DFT results

Crystal & Symmetry & Case & Method & Remark & Result & experimental value \\
\hline
chalcopyrite AgGaSe2 & I-42d & Pb substituting for Ag, 1 in 8 & DFT-PBEsol & doubtful: it includes the strain energy of another functional's geometry & substitution energy E_sub 1.02 eV & - \\
M'-YTaO4 & P2/c, No. 13 & neutral tantalum vacancy (V(Ta)), 24-atom cell, from the pure elements & DFT-PBE & doubtful: it includes the strain energy of another functional's geometry & formation energy E_f 17.05 eV & - \\
TaP & P-6m2, No. 187 & - & DFT-PBEsol & - & ΔE_f -1.02 eV/atom & - \\
GeSnO4 & Cmmm & (010) surface, 13.3 Å film & DFT (LDA) & - & ionization energy 7.77 eV & - \\
HfZrN & Pmn21, No. 31 & - & DFT-PBEsol & - & density of electronic states g(E) within roughly 0.4 eV on either side of the Fermi level 0.463 states/eV per atom & - \\
TiVO4 & Cmmm, No. 65 & (100) facet, 6.4 Å film & PET-OMat-S (machine-learned potential) & - & surface energy γ 0.24 J/m2 & - \\
Cd2Hg2MgZnTe6 & C2 & - & PBE0@PBE & - & theoretical VBM–CBM gap 1.74 eV & - \\
ordered Cd0.5Zn0.5Se & R3m, No. 160 & (11-20) facet, 6.2 Å film & HSE06@PBE & - & theoretical VBM–CBM gap 2.55 eV & bulk Cd0.5Zn0.5Se (alloy, F-43m): band gap = 2.1 eV (experimental value quoted from Adachi's 2009 compilation) \\
ordered GaTe0.5Se0.5 & R-3m, No. 166 & (11-20) facet, 4.0 Å film & PBE+D3(BJ) & doubtful & density of electronic states g(E) within roughly 0.2 eV on either side of the Fermi level 0.394 states/eV per atom & - \\
CsPbBr2Cl & P4/mmm, No. 123 & - & PET-OMAD-S (machine-learned potential) & - & arithmetic mean of the Voigt and Reuss shear moduli 7.69 GPa; Hill-averaged Young's modulus 20.65 GPa; maximum phonon frequency at Γ (simulation cell) 131.8 cm^-1; ν_VRH 0.343; isotropic aggregate V_P 2.648 km/s; transverse wave speed c_T in a polycrystalline solid 1.294 km/s & - \\
ordered W0.25Mo0.75S2 & Pmm2, No. 25 & neutral interstitial molybdenum (Mo(i)), 24-atom cell & r²SCAN+D3(BJ) & doubtful: the moment doesn't fit the electron count, so bands are partly filled on this k-mesh & total magnetic moment per cell 0.867 Bohr magnetons; largest local spin magnetic moment μ_spin 0.273 Bohr magnetons & - \\
tetragonal TlSe & I4/mcm & (101) surface, 8.1 Å film & MACE-MPA-0 (machine-learned potential) & - & surface energy γ 0.27 J/m2 & - \\
ordered GaTe0.5S0.5 & R3m, No. 160 & - & r²SCAN+D3(BJ) & - & conduction-band effective mass 0.20 mₑ & - \\
PtCuAl3 & P3m1, No. 156 & (11-20) facet, 8.5 Å film & RPBE & - & density of electronic states g(E) within roughly 0.2 eV on either side of the Fermi level 0.293 states/eV per atom & - \\
Ru2GaP & P21 & (100) surface, 4.8 Å film & DFT-HSE06 & doubtful: the step to a band edge, which was taken from another method's bands, may not hold here & electron affinity χ 4.50 eV & - \\
MnBiSbTe4 & R3m, No. 160 & - & DFT-r2SCAN & doubtful: it includes the strain energy of another functional's geometry & ΔE_f -0.28 eV/atom & - \\
In4AlGaP4As2 & Cm, No. 8 & - & revPBE+D3(BJ) & - & ΔE_f -0.24 eV/atom & - \\
WTaS4 & P-6m2 & neutral S vacancy (next to 3 Ta), 24-atom cell & rev-vdW-DF2 & - & density of electronic states g(E) within roughly 0.4 eV on either side of the Fermi level 0.248 states/eV per atom & - \\
rutile VO2 & - & (001) facet, 7.0 Å film & DFT-PBEsol & - & surface energy γ 1.45 J/m2 & - \\
Ga3Te2S & - & sheet & DFT-HSE06 & - & ionization energy 5.67 eV & - \\
Nb2MoWSe8 & - & sheet & DFT-PBEsol & doubtful: the cells may differ in a second way, such as a distortion that only some of them made, so their differences needn't come from the stated change & theoretical VBM–CBM gap 0.00 eV & - \\
chalcopyrite MgSiP2 & - & - & PET-OMat-S (machine-learned potential) & - & arithmetic mean of the Voigt and Reuss shear moduli 33.20 GPa; Hill-averaged Young's modulus 85.95 GPa; stiffness matrix element C11 116.4 GPa; stiffness matrix element C12 49.46 GPa; stiffness matrix element C13 58.42 GPa; stiffness matrix element C33 74.64 GPa & - \\
SrMgSe2 & R-3m, No. 166 & bromine dopant on a selenium site (Br(Se)), under -1.5% of biaxial strain in the (0001) plane ({111} on the underlying cubic axes), 25% Br & DFT (LDA) & doubtful & total magnetic moment per cell 0.103 Bohr magnetons; largest local spin magnetic moment μ_spin 0.060 Bohr magnetons & - \\
ordered In0.5Al1.5O3 & R3, No. 146 & zinc dopant on an indium site (Zn(In)), 1 in 4 & DFT-PBE & - & total magnetic moment per cell 1 Bohr magnetons; largest local spin magnetic moment μ_spin 0.081 Bohr magnetons & - \\
ordered HgSe0.5Te0.5 & Pmc21, No. 26 & (110) facet, 7.7 Å film & DFT-PBE & - & ionization energy 5.00 eV & - \\
In4AlP3As2 & R3m & (11-20) surface, 4.2 Å film & DFT-PBE & - & electron affinity χ 3.46 eV & - \\
ordered Ge1.5Si1.5N4 & Cc, No. 9 & aluminum dopant on a germanium site (Al(Ge)) (site 1 of 3), 1 in 6 & DFT-r2SCAN & doubtful: it includes the strain energy of another functional's geometry & substitution energy E_sub -1.21 eV & - \\
delafossite AuAlO2 & R-3m, No. 166 & neutral antisite aluminum on the gold sublattice (Al(Au)), 28-atom cell, from the pure elements & RPBE & doubtful: it includes the strain energy of another functional's geometry & formation energy E_f -2.12 eV & - \\
ordered Cd0.5Hg0.5Se & R3m, No. 160 & - & DFT-PBE & - & cell length a 4.408 Å; length of lattice vector c 21.54 Å & - \\
ordered Mg0.5Zn0.5O & P3m1, No. 156 & (11-20) facet, 6.6 Å film & DFT-PBE & - & ionization energy 5.72 eV & - \\
CuSnO2 & P4mm, No. 99 & two-dimensional (2D) nanosheet, 1 layer & rev-vdW-DF2 & - & theoretical VBM–CBM gap 0.00 eV & - \\
Ba2SrHf3O9 & Cmmm, No. 65 & nitrogen dopant on an oxygen site (N(O)) (site 4 of 4), 1 in 18 & DFT-r2SCAN & - & total magnetic moment per cell 1 Bohr magnetons; largest local spin magnetic moment μ_spin 0.650 Bohr magnetons & - \\